DFT results

[DFT-PBE] ordered Ba0.25Sr0.75Pb (#8), +1% (001) biaxial strain, out-of-plane dimension fixed: mean distance to the nearest neighbour = 3.367 Å, shortest distance from Pb to its first shell of neighbours = 3.160 Å, longest distance from Pb to its first shell of neighbours = 3.875 Å
[r2SCAN+rVV10] ordered Hf0.5Zr0.5S2 (#10), +1% equibiaxial strain in (100): hole mass (harmonic mean over directions) = 0.669 m_e
[CHGNet 0.3.0 (machine-learned potential)] ordered Sn0.5Ge0.5Se, sheet, +3.2% in-plane uniaxial strain perpendicular to the shortest lattice vector, other dimensions fixed: energy relative to the unstrained cell = 1.657 meV/atom, uniaxial stress, positive in tension = 0.358 N/m
[DFT-PBE] Sr2TiSnO6 (#87), -1.2% equibiaxial strain in (001) (remark: doubtful): hole mass (harmonic mean over directions) = 1.833 m_e
[DFT-PBEsol] orthorhombic perovskite SrZrO3 (#62), uniaxial [010] strain of -3% (remark: doubtful: two programs disagree under PBEsol): hole mass (harmonic mean over directions) = 1.403 m_e
[DFT-PBE] double perovskite Ba2ScNbO6: density = 5.889 g/cm³, mean distance to the nearest neighbour = 2.212 Å, lattice constant a = 8.308 Å, mean distance from the Sc site to its 6 nearest neighbours = 2.140 Å [lab value: a = 8.234 Å (X-ray powder diffraction)]
[DFT-PBEsol] TiVCN (#160): density = 5.719 g/cm³, mean distance to the nearest neighbour = 2.069 Å, lattice constant a = 2.944 Å, lattice constant c = 14.49 Å, mean distance from the V site to its 6 nearest neighbours = 2.068 Å
[DFT-PBEsol] YScSi2O7 (#5): theoretical smallest direct gap = 4.757 eV
[PBE+D3(BJ)] Hf2SSeTe2 (#8), -2% equibiaxial strain in (100): lattice constant a = 26.50 Å, lattice constant b = 3.687 Å, lattice constant c = 6.394 Å, density = 7.877 g/cm³, mean distance to the nearest neighbour = 2.657 Å, shortest distance from Hf to its first shell of neighbours = 2.508 Å
[PBE+D3(BJ)] WMoS2Se2 (P-6m2), -1% uniaxial strain along [1-100] (remark: doubtful): mean electronic relative permittivity = 13.04
[DFT-PBEsol] Ta2Zr3Al (#155): density of states within about 0.2 eV of the Fermi level = 1.075 states/eV per atom
[PW91] InGaAl2Se6 (#6), +1.5% shear deformation between [001] and [010]: theoretical smallest direct gap = 0.868 eV
[rev-vdW-DF2] SnWSe4 (#187), in the SnWS4 lattice: theoretical band gap = 0.0 eV
[PET-OMAD-S (machine-learned potential)] TiNbN2 (#141): volume = 10 Å³ per atom
[DFT-PBEsol] Fe2SbPSe6, sheet, in-plane strain: +1.5%, biaxial: net magnetic moment = 0.2 μB per atom
[DFT-PBEsol] ScFeS3 (#221): theoretical band gap = 0.0 eV
[PET-OMat-S (machine-learned potential)] TaVC (#156): lowest optical phonon at the zone centre (negative if imaginary) = 171.2 cm⁻¹
[DFT (LDA)] InScO3 (#12): mean electron effective mass = 0.42 electron masses
[WC] NiMn2SnO6 (#146): net magnetic moment = 0.6 μB per atom
[DFT (r2SCAN)] ZrV5CN5 (#156), +2% equibiaxial strain in (0001): lattice constant a = 2.905 Å, lattice constant c = 15.54 Å, density = 6.260 g/cm³, mean distance to the nearest neighbour = 2.087 Å, shortest distance from N to its first shell of neighbours = 2.061 Å, longest distance from N to its first shell of neighbours = 2.484 Å
[GW (G0W0@PBE)] ordered In0.5Sc0.5N (#115), -0.5% equibiaxial strain in (001): theoretical band gap = 2.1 eV
[PET-OMat-S (machine-learned potential)] Fe3Si (#221): lowest optical phonon at the zone centre (negative if imaginary) = 215.2 cm⁻¹
[MACE-MPA-0 (machine-learned potential)] Hf3CrN4 (#221): volume = 11 Å³ per atom
[r2SCAN+D3(BJ)] Ba2CdSnH8 (#99): density of states within about 0.4 eV of the Fermi level = 0.063 states/eV per atom